DFT results

Crystal & Symmetry & Case & Method & Remark & Result & expt. \\
\hline
RhPdGa & I4mm & neutral Pd-on-Ga antisite, 27-atom cell, from the pure elements & PBEsol & - & formation enthalpy 1.77 eV & - \\
MnCs2F2Cl4 & I4/mmm & (100) slab, 6.9 Å slab & HSE06 & - & mean NN distance 2.311 Å; film thickness t from the outermost nuclear positions 6.151 Å; smallest interatomic separation 1.794 Å & - \\
Fe & P6/mmm & (11-20) slab, 9.5 Å slab & PBEsol & doubtful & surface energy γ 2.53 J/m2 & Fe (Im-3m): mean surface energy 2.475 J/m² (extrapolated to 0 K, from the liquid's surface tension) \\
SnTiHfS6 & P3m1 & neutral missing Hf atom, cell size N_atoms = 36 & r²SCAN+D3(BJ) & doubtful: the moment doesn't fit the electron count, so bands are partly filled on this k-mesh & net spin magnetisation per cell 3.778 μ_B; maximum atom-resolved spin moment 0.549 μ_B & - \\